Calculated properties

Crystal	Space group	System	Functional	Remark	Result	observed
VOCl	Pmmn	-	LDA	-	electronic DOS in a window of about ±0.2 eV centered on the Fermi energy 0.839 states/eV per atom; spin polarization near the Fermi level 100 %; maximum spin magnetic moment on a single atom 2.101 μ_B	ordered moment = 1.3 μB (for V, 2 K, neutron powder diffraction)
WSeS	C2/m	sheet, 4 layers	HSE06@PBE	-	calculated lowest direct band-gap energy E$_{dir}$ 1.962 eV	WSeS (alloy, P63/mmc): optical gap = 1.77 eV (1 layer, micro-photoluminescence peak)
Sr2HfRuO6	I4/m	-	LAK	doubtful: it includes the strain energy of another functional's geometry	enthalpy of formation -2.9 eV/atom	-
ordered Al$_{1.5}$Ga$_{0.5}$O$_{3}$	Cm	-	PBEsol0	-	calculated largest spacing between adjacent energy levels near the Fermi level 6.146 eV; calculated highest occupied to lowest unoccupied eigenvalue gap 6.146 eV	Al1.5Ga0.5O3 (alloy, R-3c): band gap = 7.88 eV (film, XPS energy-loss onset)
NiMnO$_{2}$	P4/mmm	(110) slab, t$_{film}$ = 4.4 Å	PBE	not the ground state; doubtful	total magnetic moment per atom 1.6 Bohr magnetons per atom	-
Ga$_{2}$S$_{2}$Se	Cc	(010) slab, t$_{film}$ = 9.8 Å	PBEsol	-	mean NN distance 2.309 angstrom; slab thickness d between the centres of the outermost atoms 8.717 angstrom; minimum interatomic distance 2.228 angstrom	-
Bi$_{3}$SbSe$_{3}$Te$_{3}$	-	As substituting for Se (As$_\text{Se}$) (next to 3 Bi) in a sheet, substituted fraction x = 1/6	r2SCAN	-	length of lattice vector a 4.236 angstrom; b-axis length 7.360 angstrom; thickness between the outermost atoms 7.405 angstrom; average distance from the dopant site to its 3 nearest neighbors 2.809 angstrom; relative change in area per atom -0.719 %	-
SnO	Pmn2$_{1}$	nanosheet, number of layers: 3	optB88-vdW	-	calculated lowest direct band-gap energy E$_{dir}$ 2.158 eV	bulk SnO (P4/nmm): smallest direct gap = 2.5 eV